Simulation summary

MgGeN2 (R-3m), -0.5% uniaxial strain along [1-100] by HSE06 -> volume per atom 9.3 Å3/atom
monoclinic Ag2HfSSe2 (C2/m) by MACE-MPA-0 (machine-learned potential) -> bulk modulus K 30 GPa
monoclinic Ti6Si2BC (C2/m), -1% biaxial strain in the (001) plane by MACE-MPA-0 (machine-learned potential) -> volume per atom 13.5 Å3/atom
rhombohedral Mg5ZnSSe5 (R3) by r2SCAN -> CBM effective mass 0.21 m_e
tetragonal YCdAsO (P4/nmm) by PBEsol -> bulk modulus K 77 GPa
rhombohedral ordered In0.5Ga1.5NAs (R3m), at 8 GPa by PBEsol -> volume per atom 16.3 Å3/atom
tetragonal Al2Te3 (I4_1md), +3.6% uniaxial strain along [110] by CHGNet 0.3.0+D3(BJ) (machine-learned potential) -> volume per atom 31.9 Å3/atom
hexagonal LaCdIn (P6_3mc) by PET-MAD-S 1.6 (machine-learned potential) -> formation energy from the elements -0.60 eV atom⁻¹
monoclinic ordered Hf0.5Zr0.5WC2 (P2/m) by PET-OMAD-S (machine-learned potential) -> formation energy from the elements -0.50 eV atom⁻¹
orthorhombic Sn3Pb3C4Ge2 (Pmm2), -3% uniaxial strain along [100] by r2SCAN -> lattice parameter a 3.730 angstrom, lattice parameter b 3.949 angstrom, c 17.06 angstrom, ρ 7.738 g/cm^3, mean nearest-neighbour distance 2.340 angstrom, shortest Ge nearest-neighbour distance 2.557 angstrom
hexagonal In2Bi3Sb (P-6m2), -4.5% uniaxial strain along [0001] by PET-MAD-S 1.6 (machine-learned potential) -> volume per atom 29.6 Å3/atom
Al, at 5 GPa by r2SCAN -> volume per atom 15.1 Å3/atom [expt.: Al (Fm-3m) at ambient pressure: volume = 16.41 Å³/atom (diffraction)]
triclinic C32H34N2O2S2 (P-1), at 3 GPa by r2SCAN+D3(BJ) -> volume per atom 7.7 Å3/atom [expt.: C32H34N2O2S2 (P-1) at ambient pressure: volume = 9.44 Å³/atom (173 K, diffraction)]
tetragonal BeHgPbSe4 (I-4) by r2SCAN -> bulk modulus K 36 GPa
FeSnPb2O6 (R3) by r2SCAN -> D(E) averaged from about 0.4 eV below to about 0.4 eV above EF 0.215 states/eV per atom, spin polarisation in the vicinity of the Fermi level 98.85 %, highest spin moment of any atom 3.458 Bohr magnetons
BaSiF6 (R-3), on the lattice of SrSiF6 by LDA (remark: doubtful) -> CBM effective mass 0.54 m_e
La4ZnCdAs8 (I-42m), +1.5% uniaxial strain along [100] by PBEsol -> D(E) averaged from about 0.4 eV below to about 0.4 eV above EF 0.286 states/eV per atom, ΔE vs. the undeformed cell 2.087 meV/atom, uniaxial stress (tension positive) 1.861 GPa
C6H2F4 (P21/c), at 8 GPa by HSE06+D3(BJ) -> theoretical electronic band gap 4.57 eV
Sc3AsS3 (P21/m) by PBEsol -> volume per atom 19.8 Å3/atom
InGaS3 (P61) by HSE06 -> volume per atom 24.1 Å3/atom
orthorhombic MnFe14Co (Cmmm), -0.5% uniaxial strain along [100] by PBEsol -> lattice parameter a 5.547 angstrom, lattice parameter b 7.901 angstrom, c 7.894 angstrom, ρ 8.598 g/cm^3, mean nearest-neighbour distance 2.408 angstrom, shortest Mn nearest-neighbour distance 2.402 angstrom
orthorhombic BaVO3 (Cmmm) by r2SCAN -> D(E) averaged from about 0.4 eV below to about 0.4 eV above EF 0.394 states/eV per atom, shear modulus (VRH average) 120.8 GPa, E_VRH 299.4 GPa, Hill-averaged Poisson ratio 0.239, polycrystalline longitudinal sound velocity 7.364 km s⁻¹, transverse acoustic velocity vT in polycrystalline form 4.311 km s⁻¹
AgCu3Al3 (I4mm) by PBEsol -> D(E) averaged from about 0.2 eV below to about 0.2 eV above EF 0.209 states/eV per atom
tetragonal Eu2Zn7Al (P-4m2), +2% uniaxial strain along [110] by r2SCAN -> volume per atom 19.3 Å3/atom
trigonal B4P2NSb (P3m1) by PBEsol -> reflectivity at 589 nm 22.89 %, optical constant n at 589 nm 2.785, k at 589 nm 0.347, optical constant n at 193 nm 2.641, k at 193 nm 3.286
CO2 (P42/mnm) by r2SCAN+rVV10 -> theoretical electronic band gap 7.19 eV
Au4Ag2Cd3 (C2/m), -0.8% biaxial strain in the (010) plane by r2SCAN -> maximum first-shell Cd–neighbour separation r_max 3.056 angstrom, (010) out-of-plane strain 1.170 %
VAu2 (Cmcm), -1% biaxial strain in the (001) plane by PET-OMat-S (machine-learned potential) (remark: doubtful) -> ΔE vs. the undeformed cell 3.084 meV/atom, mean in-plane stress (negative in compression) -3.064 GPa
Mn2Fe5Pd (Imm2) by r2SCAN (remark: not the ground state) -> net magnetization 2.50 μB per atom
La2YSbAs (Pmc21) by PET-MAD-S 1.6 (machine-learned potential) -> bulk modulus K 59 GPa
chalcopyrite BeCN2 (I-42d) by GLLB-SC -> theoretical electronic band gap 6.03 eV
Cd2Mn2SSe3 (P1), +2.4% uniaxial strain along [001] by TPSS -> CBM effective mass 0.19 m_e